Computed values

[DFT-LDA] intermetallic Co2VGa in Fm-3m, no. 225: lattice constant a = 5.624 Å; vs experiment: a = 5.783 Å (L2_1 cubic full Heusler, 300 K, powder XRD)
[BEEF-vdW, with its ensemble's spread] L12 ScAl3: energy of formation = -0.46 eV/atom; vs experiment: formation enthalpy -174 kJ/mol (L12 ordered cubic, 300 K)
[revPBE] NiSO4 in Cmcm: energy of formation = -0.95 eV/atom; vs experiment: formation enthalpy -873 kJ/mol, or -1.508 eV/atom (powder, 298.15 K, calorimetry)
[SCAN] intermetallic HoPt2 in Fd-3m, no. 227: energy of formation = -1.33 eV/atom
[rev-vdW-DF2] KYbSiS4 in P2_1, no. 4: net moment = 0.14 μB/atom
[rVV10] hcp Os: longitudinal speed of sound = 5.74 km/s, transverse speed of sound = 3.40 km/s, Debye temperature = 457 K; vs experiment: longitudinal speed of sound 5750 m/s (polycrystal, 293 K), transverse speed of sound 3340 m/s (hcp), Debye temperature 500 K (low-temperature value)
[RPBE] BaSi2O5 in Pnma, no. 62: calculated least direct gap = 5.07 eV
[r2SCAN+D3] ZnMn2O4 in I41/amd: lattice constant a = 5.688 Å, lattice constant c = 9.223 Å; vs experiment: a = 8.092 Å (tetragonally distorted spinel)
[LAK] sodium oxide Na2O2 in P-62m, no. 189: lattice constant a = 6.125 Å, lattice constant c = 4.401 Å; vs experiment: a = 6.22, c = 4.47 Å
[r2SCAN0] SbAs in R3m: energy of formation = 0.02 eV/atom
[revPBE+D3] rock-salt LaTe in Fm-3m, no. 225: volume = 32.4 Å³/atom; vs experiment: volume 33.32 Å³/atom (diffraction)
[r2SCAN+rVV10] cubic perovskite RbMnF3 (remark: in its own antiferromagnetic order): net moment = 0.00 μB/atom
[GGA-PBEsol] γ-CuTi-type TiAg: lattice constant a = 2.873 Å, lattice constant c = 8.043 Å; vs experiment: a = 4.11 Å (tP4)
[GGA-PBE] ThS in Fm-3m: energy of formation = -1.84 eV/atom; vs experiment: formation enthalpy -399.6 kJ/mol (298 K)
[HISS] Li2MoO3(TeO3) in P2_1/c, no. 14, on the r2SCAN structure: calculated band gap = 4.80 eV
[revPBE] TlSe-type TlS: calculated band gap = 1.02 eV; vs experiment: band gap 0.96 eV (single crystal, thermal gap from intrinsic conductivity normal to the cleavage plane)
[B3LYP] MnGeAs2 in I-42d, no. 122: calculated least direct gap = 1.79 eV
[RPBE] yttrium chloride YCl3 in C2/m, no. 12: calculated least direct gap = 5.17 eV
[AM05] intermetallic GdNi in Cmcm, no. 63: spin moment of Gd = 6.95 μB, spin moment of Ni = 0.03 μB; vs experiment: ordered moment 0.11 μB (orthorhombic CrB type, for Ni, 25 K, Ni L2)
[HSE06 with spin-orbit coupling] Re4Si7 in Cm, on the r2SCAN structure: calculated band gap = 0.25 eV; vs experiment: ReSi1.75 (alloy, triclinic, P1): band gap 0.12 eV (298 K, indirect, optical measurements)
[HSE] silver aluminum telluride AgAlTe2 in I-42d, no. 122: calculated least direct gap = 2.09 eV; vs experiment: band gap 2.27 eV (chalcopyrite, direct)
[DFT-LDA] WB4 in P63/mmc: lattice constant a = 2.916 Å, lattice constant c = 10.885 Å
[GGA-PBE] cesium magnesium tin selenide Cs2MgSn3Se8 in P2_12_12_1, no. 19: lattice constant a = 8.077 Å, lattice constant b = 13.806 Å, lattice constant c = 18.815 Å; vs experiment: a = 7.905, b = 12.766, c = 18.474 Å (293 K, diffraction, on the paper's own axes)
[PBE0] CsCl-type CsI, on the r2SCAN+rVV10 structure: calculated band gap = 5.64 eV; vs experiment: band gap 6.2 eV